YP (Fm-3m): calculated and measured properties

Formation energy. Calculations give -1.891 eV/atom with PET-MAD-S 1.6 (machine-learned potential), -1.644 eV/atom with MACE-MPA-0 (machine-learned potential), -1.685 eV/atom with DFT (PBE), -1.751 eV/atom with DFT-LDA, -1.678 eV/atom with DFT (PBEsol) and -1.69 eV/atom with AM05. Experiment gives -73.7 kcal/mol, or -1.6 eV/atom (formation enthalpy, NaCl type).

Density. Calculations give 4.527 g/cm³ with DFT (PBEsol). Experiment gives 4.32 g/cm³ (X-ray) and 4.388 g/cm³ (X-ray).

Lattice constant a. Calculations give 5.603 Å with DFT (PBEsol). Experiment gives 5.662 Å (diffraction), 5.652 Å (diffraction) and 5.661 Å (NaCl type).

Band gap. Calculations give 0.00 eV with PW91, 0.00 eV with DFT (PBEsol), 0.00 eV with HSE06 hybrid DFT, 0.00 eV with r2SCAN+rVV10, 0.00 eV with BLYP, 0.00 eV with revTPSS, 0.00 eV with DFT (PBE), 0.00 eV with MS-B86bl, 0.00 eV with revPBE, 0.00 eV with DFT-LDA, 0.00 eV with optB86b-vdW, 0.00 eV with SCAN, 0.00 eV with r2SCAN meta-GGA and 0.00 eV with MS2. Measurements give 1.0 eV.

Volume. Calculations give 21.45 Å³/atom with DFT-LDA, 21.98 Å³/atom with PET-OMAD-S (machine-learned potential), 22.8 Å³/atom with SCAN, 21.99 Å³/atom with DFT (PBEsol), 22.87 Å³/atom with CHGNet 0.3.0 (machine-learned potential), 23.11 Å³/atom with MS-B86bl, 22.78 Å³/atom with MACE-MPA-0 (machine-learned potential), 22.88 Å³/atom with SevenNet-l3i5 (machine-learned potential), 22.78 Å³/atom with DFT (PBE), 22.94 Å³/atom with r2SCAN meta-GGA, 22.9 Å³/atom with SevenNet-0 (machine-learned potential), 22.5 Å³/atom with rev-vdW-DF2, 22.77 Å³/atom with MS2 and 22.74 Å³/atom with HSE06 hybrid DFT. In the lab it is 22.57 Å³/atom (diffraction) and 22.69 Å³/atom (diffraction).